Q: What does r²SCAN give for RuYO$_4$ in P2$_1$/c?
A: The volume per atom is 12.0 A^3/atom.

Task: estimate the HSE06 result for anatase TiO2 in I41/amd.
Answer: calculated E$_g$^dir 4.03 eV, mass density 3.91 g/cc and energy relative to the most stable decomposition products -160 meV per atom
In experiments on TiO2 (I41/amd), the smallest direct gap is 3.98 eV (anatase, experiment quoted from earlier work) and the density is 3895 kg/m³ (anatase, theoretical (X-ray) density).

Task: estimate the r²SCAN result for B2 NiMn.
Answer: modulus of elasticity in shear 70 GPa and Young's modulus (Y) 181 GPa

Task: estimate the r2SCAN+rVV10 result for AlGaS$_2$ in R3m.
Answer: mass density 3.10 g/cc, energy relative to the most stable decomposition products 80 meV per atom and cohesive energy per atom 4.13 eV/atom

Task: estimate the Boltzmann equation in r2SCAN+D4 result for V$_2$Ga$_2$PtTe$_7$ in R3m (temperature: 300) (remark: without scattering by spins).
Answer: average κ$_L$ at 300 K (BTE, r2SCAN) 9.80 W m⁻¹ K⁻¹

Task: estimate the r2SCAN, at 300 K with vibrations result for V$_3$Ta$_3$C in I4$_1$/amd.
Answer: phonon-corrected volume V at 300 K from the r2SCAN meta-GGA 14.48 A^3/atom

Q: What does HSE06 give for TaON in C2/m?
A: The calculated band-gap energy is 3.40 eV.
In the lab, TaON (C2/m) shows an optical gap of 2.15 eV (roughly, at an unstated temperature).

Q: What does r²SCAN give for Ta$_4$N$_5$ in I4/m?
A: The net magnetization is 0.00 μB per atom.